Simulation summary

GGA-PBEsol predicts that a (11-20) film of BaSrO2 (about 8 Å thick ({110} on the underlying cubic axes), with Pb for the outermost Ba) has an ionization energy of 4.02 eV.

HSE06@PBE gives the (0001) surface of GaAlO3 (space group R-3) (13.4 Å film) an ionization energy of 7.87 eV.

GGA-PBEsol gives an Al2O3(11-20) slab (space group #148) (slab thickness = 4.8 Å) an ionization energy of 7.07 eV.

AM05 gives a β-Si3N4(0001) slab (slab thickness = 7.3 Å) an ionization energy of 5.65 eV.

HSE06@PBE gives a 2D form of 3R-WS2 (2 layers thick) (remark: doubtful) an ionization energy of 5.52 eV. Experimentally, WS2 (R3m) has an ionisation energy of 5.74 eV (film, 1 layer).

GGA-PBE predicts that a GaAl2P3(010) slab (space group #44) (slab thickness = 17.5 Å) has an ionization energy of 5.53 eV.

HSE06@PBE predicts that the (100) surface of rutile HfO2 (space group P42/mnm) (7.3 Å film) has an ionization energy of 8.82 eV.

HSE06@PBE gives the (11-20) surface of CuPt-ordered InAlP2 (space group R3m) (8.1 Å film) an ionization energy of 5.94 eV.

GGA-PBEsol gives an α-cristobalite SiO2(001) slab (slab thickness = 10.6 Å) an ionization energy of 8.08 eV. When SiO2 (amorphous) is measured, the ionisation energy is 9.4 eV.

HSE06@PBE gives a Pb3SSeTe(11-20) slab (space group #156) (slab thickness = 6.5 Å) an ionization energy of 4.79 eV.

AM05 gives a SrCaCd4Sb4(010) slab (space group #12) (slab thickness = 7.0 Å) an ionization energy of 3.86 eV.

GGA-PBEsol gives an InGaAl2N4(010) slab (space group #8) (slab thickness = 6.5 Å) an ionization energy of 5.64 eV.